Simulation summary

Formula; Space group; System; Functional; Result; observed
gallium tantalum oxide GaTaO4; I4_1/amd; -; MACE-MPA-0 (machine-learned potential); "Voigt–Reuss–Hill shear modulus 81.29 GPa; Young's modulus (Voigt–Reuss–Hill average) 218.4 GPa; second-order elastic constant C11 443.1 GPa; second-order elastic constant C12 96.09 GPa; second-order elastic constant C13 141.0 GPa; second-order elastic constant C33 455.3 GPa"; -
Mo-Ru-Al compound MoRu2Al; Fm-3m; lattice fixed to that of NbRu2Al; PET-OMat-S (machine-learned potential); "Voigt–Reuss–Hill shear modulus 57.49 GPa; Young's modulus (Voigt–Reuss–Hill average) 156.8 GPa; second-order elastic constant C11 237.6 GPa; second-order elastic constant C12 169.4 GPa; second-order elastic constant C44 81.60 GPa; ν_VRH 0.364"; -
Co-Ru-Cu compound CoRuCu; P3m1; -; MACE-MPA-0 (machine-learned potential); "Voigt–Reuss–Hill shear modulus 91.13 GPa; Young's modulus (Voigt–Reuss–Hill average) 236.5 GPa; second-order elastic constant C11 352.8 GPa; second-order elastic constant C12 142.9 GPa; second-order elastic constant C13 107.7 GPa; second-order elastic constant C33 334.1 GPa"; -
In2GaN2As; Imm2; -; PBE; "Voigt–Reuss–Hill shear modulus 45.02 GPa; Young's modulus (Voigt–Reuss–Hill average) 116.6 GPa; ν_VRH 0.295; Vickers hardness H_V from an empirical formula 6.798 GPa; v_L (polycrystal) 5.050 km s⁻¹; aggregate shear-wave velocity V_S 2.724 km s⁻¹"; -
gallium scandium nitride Ga5ScN6; Cm; -; PET-MAD-S 1.6 (machine-learned potential); "Voigt–Reuss–Hill shear modulus 89.88 GPa; Young's modulus (Voigt–Reuss–Hill average) 230.7 GPa; ν_VRH 0.283; v_L (polycrystal) 7.302 km s⁻¹; aggregate shear-wave velocity V_S 4.015 km s⁻¹; Debye temperature derived from elastic moduli 584.4 K"; -
niobium phosphide NbP; I4_1md; -; PBEsol; "Voigt–Reuss–Hill shear modulus 109.8 GPa; Young's modulus (Voigt–Reuss–Hill average) 279.1 GPa; second-order elastic constant C11 345.3 GPa; second-order elastic constant C12 175.0 GPa; second-order elastic constant C13 127.5 GPa; second-order elastic constant C33 293.7 GPa"; C11 350 GPa (tetragonal non-centrosymmetric, single crystal, 77 K, ultrasound pulse-echo), C33 270 GPa (tetragonal non-centrosymmetric, single crystal, 77 K, ultrasound pulse-echo)
Ni; Fm-3m; -; SevenNet-0 (machine-learned potential); "Voigt–Reuss–Hill shear modulus 83.35 GPa; Young's modulus (Voigt–Reuss–Hill average) 222.6 GPa; second-order elastic constant C11 292.3 GPa; second-order elastic constant C12 191.7 GPa; second-order elastic constant C44 116.9 GPa; ν_VRH 0.335"; shear modulus 79.3 GPa (polycrystal), Young's modulus 210 GPa (298 K), C11 247 GPa (fcc, 300 K), C12 147.3 GPa (fcc), C44 124.7 GPa (cubic, single crystal, 298 K), Poisson's ratio 0.3 (annealed)
Cd3AsSb; Cmme; -; PET-MAD-S 1.6 (machine-learned potential); "Voigt–Reuss–Hill shear modulus 12.26 GPa; Young's modulus (Voigt–Reuss–Hill average) 33.69 GPa"; -
VCo2Si6; P-3m1; -; MACE-MPA-0 (machine-learned potential); "Voigt–Reuss–Hill shear modulus 61.55 GPa; Young's modulus (Voigt–Reuss–Hill average) 160.1 GPa; second-order elastic constant C11 229.7 GPa; second-order elastic constant C12 111.1 GPa; second-order elastic constant C13 91.42 GPa; second-order elastic constant C33 174.2 GPa"; -
L12 ScPd3; Pm-3m; -; PET-OMat-S (machine-learned potential); "Voigt–Reuss–Hill shear modulus 51.61 GPa; Young's modulus (Voigt–Reuss–Hill average) 138.0 GPa; second-order elastic constant C11 177.7 GPa; second-order elastic constant C12 122.8 GPa; second-order elastic constant C44 78.69 GPa; ν_VRH 0.337"; -
Nb3AsP2; Cm; -; PET-MAD-S 1.6 (machine-learned potential); "Voigt–Reuss–Hill shear modulus 95.84 GPa; Young's modulus (Voigt–Reuss–Hill average) 241.1 GPa; ν_VRH 0.258; v_L (polycrystal) 6.491 km s⁻¹; aggregate shear-wave velocity V_S 3.708 km s⁻¹; Debye temperature derived from elastic moduli 481.9 K"; -
Ga2AlPAs2; I-4m2; -; GFN1-xTB (tight binding); "Voigt–Reuss–Hill shear modulus 31.35 GPa; Young's modulus (Voigt–Reuss–Hill average) 80.73 GPa; second-order elastic constant C11 111.2 GPa; second-order elastic constant C12 30.60 GPa; second-order elastic constant C13 48.73 GPa; second-order elastic constant C33 91.88 GPa"; -